Calculated properties

GGA-PBEsol gives SnSi2 in I4/mmm (at 3 GPa) an atomic volume of 18.1 Å³/atom.

GGA-PBE predicts that CrMnCuGa in P4mm, tetragonal (pressure: 12 GPa) has an atomic volume of 12.4 Å³/atom.

PET-OMat-S (machine-learned potential) predicts that FeSi-type RuSi in P213 has an atomic volume of 13.3 Å³/atom.

GGA-PBEsol predicts that K$_{3}$W$_{2}$OBr$_{10}$ in I4/mmm, tetragonal has an atomic volume of 30.1 Å³/atom.

SevenNet-0 (machine-learned potential) gives PbZnTe2 in I4/mcm (at 4 GPa) an atomic volume of 26.9 Å³/atom.

GGA-PBEsol gives WC-type MoN in P-6m2 an atomic volume of 9.9 Å³/atom. In experiments on MoN (P63mc), the volume is 10.01 Å³/atom (diffraction).

PBE+D3(BJ) predicts that ordered MgS$_{0.5}$Se$_{0.5}$ in R3m, rhombohedral has an atomic volume of 24.6 Å³/atom.

GFN1-xTB (tight binding) gives B$_{2}$NP in P$\bar{6}$m2, hexagonal (remark: doubtful: it relaxed to a cell whose proportions differ from the given one's by over 8%) an atomic volume of 11.7 Å³/atom.